Al₂GaScP₄ (P4/mmm), +3% biaxial strain parallel to (001) by PBE+D2 => calculated energy gap 0.00 eV
ZB indium phosphide by GFN1-xTB (tight binding) => volume per atom 26.7 Å3/atom [experiment: volume 25.27 Å³/atom (diffraction)]
Sn₄S₅Se₃ (Cm), under uniaxial strain of +1.6% in the [100] direction by DFT-PBEsol => cell parameter a 12.97 angstrom, b 7.516 angstrom, unit-cell parameter c 7.379 angstrom, ρ 4.909 g/cc, average nearest-neighbor distance 2.610 angstrom, shortest Sn nearest-neighbour distance 2.579 angstrom
willemite-II silicon nitride (I-43d), (111) biaxial strain, ε∥ = -1.5%, ε⊥ = 0 by DFT-PBE => static relative permittivity 9.4 [experiment: unstrained Si3N4 (amorphous): static permittivity 7.5 (298 K)]